{"compound": "cubic Sc2RuNi", "space_group": "Fm-3m, no. 225", "method": "DFT (r2SCAN)", "volume [A^3/atom]": 15.9}
{"compound": "monoclinic BaScAuS3", "space_group": "P21/m, no. 11", "method": "DFT-PBEsol", "volume [A^3/atom]": 22.2}
{"compound": "tetragonal MnCoGa", "space_group": "I4mm, no. 107", "method": "PET-OMat-S (machine-learned potential)", "volume [A^3/atom]": 12.8}
{"compound": "CaAl2Si2-type BaMg2As2", "method": "PET-OMat-S (machine-learned potential)", "volume [A^3/atom]": 27.7}
{"compound": "BaSr3Si8", "space_group": "P-3m1", "method": "PET-MAD-S 1.6 (machine-learned potential)", "volume [A^3/atom]": 24.0}
{"compound": "Zn2Hg3SeTe4", "space_group": "C2", "method": "DFT-PBEsol", "volume [A^3/atom]": 30.5}
{"compound": "monoclinic K4TlInCl6", "space_group": "C2/m, no. 12", "method": "r2SCAN+SOC", "volume [A^3/atom]": 31.7}
{"compound": "tetragonal BaRh2Ge2", "space_group": "I4/mmm, no. 139", "method": "r2SCAN+SOC", "volume [A^3/atom]": 21.4}
{"compound": "monoclinic ordered GeSe0.25S0.75", "space_group": "Cm, no. 8", "method": "rev-vdW-DF2", "volume [A^3/atom]": 24.1}
{"compound": "monoclinic YCuSTe", "space_group": "P21/c, no. 14", "method": "DFT-PBEsol", "volume [A^3/atom]": 20.7}
{"compound": "cubic Fe5Ge3", "space_group": "Im-3m, no. 229", "method": "MACE-MPA-0 (machine-learned potential)", "volume [A^3/atom]": 12.1}
{"compound": "Ti2W2Co2NiPt", "space_group": "Cmmm", "method": "DFT-PBEsol", "volume [A^3/atom]": 13.2}
{"compound": "rhombohedral La8As5S3", "space_group": "R-3m, no. 166", "method": "MS1", "volume [A^3/atom]": 28.0}
{"compound": "HgGa2Te2Se2", "space_group": "P1", "method": "DFT (r2SCAN)", "volume [A^3/atom]": 29.5}
{"compound": "cubic K3CrH6", "space_group": "Fm-3m, no. 225", "method": "DFT (r2SCAN)", "volume [A^3/atom]": 15.2}
{"compound": "orthorhombic SrPb4S5", "space_group": "Immm, no. 71", "method": "BEEF-vdW", "volume [A^3/atom]": 27.9}
{"compound": "orthorhombic Ag3AuS2", "space_group": "Ibam, no. 72", "method": "hybrid DFT (HSE06)", "volume [A^3/atom]": 20.3, "experiment": "Ag3AuS2 (P4132): volume = 19.13 Å³/atom (diffraction)"}
{"compound": "monoclinic ordered InTe0.75S0.25", "space_group": "Pm, no. 6", "method": "DFT-PBEsol", "volume [A^3/atom]": 28.0}
{"compound": "monoclinic Ag3Zn3Ga2", "space_group": "C2/m, no. 12", "method": "PET-OMAD-S (machine-learned potential)", "remark": "doubtful: it relaxed to a cell whose proportions differ from the given one's by over 8%", "volume [A^3/atom]": 15.8}
{"compound": "tetragonal tungsten digermanide", "space_group": "I4/mmm, no. 139", "method": "DFT-PBEsol", "volume [A^3/atom]": 14.9}
{"compound": "monoclinic La3LuCo2Sn5", "space_group": "Cm, no. 8", "method": "hybrid DFT (HSE06)", "volume [A^3/atom]": 25.0}
{"compound": "orthorhombic SrCaGeO4", "space_group": "Cmcm, no. 63", "method": "MACE-MPA-0 (machine-learned potential)", "volume [A^3/atom]": 12.8}
{"compound": "W2P3", "space_group": "C2/m", "method": "DFT (r2SCAN)", "volume [A^3/atom]": 15.6}
{"compound": "Sc3Rh2", "space_group": "P-3m1", "method": "PET-OMat-S (machine-learned potential)", "volume [A^3/atom]": 19.8}